Simulation summary

Q: What does r²SCAN give for Ac1 Na2 S4 Y1 (space group #10)?
A: The static dielectric constant ε0 is 14.1.

Task: estimate the r²SCAN result for Br1 Cl5 Cs1 In2 Y1 (space group #1).
Answer: CBM effective mass 0.94 m_0

Q: What does PBEsol give for orthorhombic magnesium germanium nitride?
A: The mean electronic dielectric constant ε∞ is 5.056 and the orientationally averaged refractive index in the long-wavelength limit is 2.248.

Task: estimate the r²SCAN result for As1 Br2 Cd3 Cl1 (space group #6) (on the lattice of Cd3SbBr2Cl).
Answer: lowest zone-center optical phonon frequency (negative if imaginary) 30.87 1/cm

Task: estimate the r²SCAN result for In1 Ni1 Se2 (space group #187).
Answer: a 3.411 Å, c-axis lattice parameter 8.667 Å, volumetric mass density 6.301 g/cm³, mean NN distance 2.544 Å and Ni–neighbour distance averaged over the 6 closest atoms 2.410 Å

Q: What does N12 give for Fe1 La3 Sb1 (space group #99) (remark: without LO-TO splitting)?
A: The highest-frequency Γ mode without LO–TO splitting is 133 1/cm.

Task: estimate the r²SCAN+SOC result for In2SnBi2 (space group C2/m).
Answer: V/N 30.1 A^3/atom

Q: What does r²SCAN give for Ca3 Se1 Te2 (space group #164)?
A: The E_f is -2.04 eV per atom.

Task: estimate the r²SCAN result for Mg3V2O8 (magnesium orthovanadate) (space group #64) (+2.4% uniaxial strain along [001]).
Answer: a 5.996 Å, unit-cell parameter b 11.37 Å, c-axis lattice parameter 8.483 Å, volumetric mass density 3.478 g/cm³, mean NN distance 1.793 Å and minimum first-shell distance around Mg 2.017 Å
In experiments on Mg3V2O8 (orthorhombic, Cmce), a = 6.065, b = 11.442, c = 8.316 Å (powder XRD, on the paper's own axes). In experiments on unstrained Mg3V2O8 (orthorhombic, Cmce), the density is 3.473 g/cm³ (calculated from unit cell, X-ray).

Q: What does PBEsol give for ZrNbIn (space group I4mm) (remark: without LO-TO splitting)?
A: The highest-frequency Γ mode without LO–TO splitting is 185 1/cm.

Q: What does HSE06 give for MgO (magnesia) (space group #216)?
A: The calculated Eg^dir is 5.263 eV.
Experimentally, MgO (magnesia, Fm-3m) has a band gap of 7.8 eV.

Task: estimate the rVV10 result for ordered In0.6Al0.4P (space group #119) (-1% biaxial strain in the (001) plane).
Answer: V/N 24.0 A^3/atom

Q: What does optB86b-vdW give for Pd3Cu5 (space group Cmmm) (+2.4% uniaxial strain along [001])?
A: The density of electronic states g(E) within roughly 0.2 eV on either side of the Fermi level is 0.386 states/eV per atom.

Task: estimate the r²SCAN result for Pb2 Sn1 Te4 Zn1 (space group #10).
Answer: density of electronic states g(E) within roughly 0.2 eV on either side of the Fermi level 0.117 states/eV per atom

Task: estimate the r²SCAN+rVV10 result for Fe1 K1 Lu2 O6 (space group #148) (remark: doubtful: it includes the strain energy of another functional's geometry).
Answer: E_f -2.56 eV per atom

Task: estimate the TASK result for Ag1 Cl6 Mn1 Sc1 (space group #149) (on the lattice of KScMnCl6).
Answer: magnetic moment per atom 0.56 Bohr magnetons per atom

Task: estimate the HSE06 result for Ga1 Ir1 Mg1 Sr1 (space group #160).
Answer: density of electronic states g(E) within roughly 0.2 eV on either side of the Fermi level 0.518 states/eV per atom

Task: estimate the r²SCAN result for KAu2SbSe4 (space group I-42m) (remark: doubtful: it relaxed to a cell whose proportions differ from the given one's by over 8%).
Answer: calculated band gap 0.00 eV

Task: estimate the HSE06 result for C1 Ge3 Si2 Sn1 Ta1 (space group #8).
Answer: lowest zone-center optical phonon frequency (negative if imaginary) 50.14 1/cm

Task: estimate the r²SCAN+SOC result for In2 Li1 Rh1 (space group #225).
Answer: density of electronic states g(E) within roughly 0.2 eV on either side of the Fermi level 0.352 states/eV per atom and average vF 9.360 10⁵ m/s

Q: What does vdW-DF3-opt2 give for Co1 Ga2 (space group #123)?
A: The V/N is 14.7 A^3/atom.

Q: What does PET-MAD-S 1.6 (machine-learned potential) give for H4 La4 S2 Se1 Te1 (space group #12) (+2.4% biaxial strain in the (001) plane)?
A: The strain energy is 9.914 meV per atom and the mean in-plane normal stress in the tension-positive convention is 3.165 GPa.

Q: What does BEEF-vdW give for VW2NbSi8 (space group P4/mmm)?
A: The density of electronic states g(E) within roughly 0.4 eV on either side of the Fermi level is 0.278 states/eV per atom.

Task: estimate the r²SCAN result for C2 Ta1 Zr1 (space group #59).
Answer: volumetric mass density 10.25 g/cm³, mean NN distance 2.251 Å, a 3.227 Å, unit-cell parameter b 4.583 Å, c-axis lattice parameter 6.486 Å and mean bond length between the Zr site and its 6 nearest neighbours 2.323 Å